Calculated properties

| compound | space group | system | functional | remark | result | expt. |
|---|---|---|---|---|---|---|
| Cs3KO8 | C2 | - | OFR2 | - | mean density of states in a window of roughly ±0.4 eV centred on E$_F$ 1.266 states/eV per atom | - |
| TeSe$_3$O$_8$ | Pm | uniaxially strained by -1% along [010] | vdW-DF3-opt2 | - | computed minimum direct band gap 3.456 eV | - |
| ordered In₀.₁Ga₀.₁Al₀.₈As₀.₄P₀.₆ | Pm, no. 6 | - | DFT-r2SCAN | - | reciprocal of the direction-averaged inverse hole effective mass 0.311 m_0; median of the optical transition energies 5.008 eV | - |
| C$_{20}$H$_{18}$ | C2 | - | rVV10 | - | reciprocal of the direction-averaged inverse hole effective mass 3.402 m_0 | - |
| Ta$_3$In$_2$Se$_6$ | R32 | - | DFT-r2SCAN | - | computed band gap 0.00 eV | - |
| ZrTiSe4 | P2/m | - | r²SCAN+D3(BJ) | - | volume per atom 23.7 Å³ per atom | volume 23.13 Å³/atom (diffraction) |
| Au2GeS3 | Imm2 | - | DFT-PBEsol | doubtful | real part of the complex refractive index at 193 nm 2.063 | - |
| Pd$_2$AlGe | P2$_1$/c | - | DFT-r2SCAN | - | volume per atom 15.7 Å³ per atom | - |
| K2HfRuO6 | Fm-3m | - | r²SCAN-L | - | mean density of states in a window of roughly ±0.2 eV centred on E$_F$ 0.404 states/eV per atom; spin polarization near E$_F$ 66.60 %; maximum site-projected spin moment 1.171 μ_B | - |
| Rh$_5$TlAl$_4$ | P4/mmm | - | PET-OMAD-S (machine-learned potential) | - | volume per atom 14.0 Å³ per atom | - |
| Sc2GaSb | Cmcm | -2.4% uniaxial strain along [001] | DFT-r2SCAN | doubtful: the k-mesh, or the interpolation on it, may be too coarse | smallest first-neighbour distance of scandium 2.847 angstrom | - |
| Ga$_2$Se$_3$ (gallium(III) selenide) | P6$_1$ | ε$_{biax}$ = +1% in the (10$\bar{1}$0) plane, all other strains zero | DFT-HSE06 | - | average nearest-neighbor distance 2.388 angstrom; smallest first-neighbour distance of selenium 2.339 angstrom; maximum first-shell Se–neighbour separation r$_{max}$ 2.489 angstrom | - |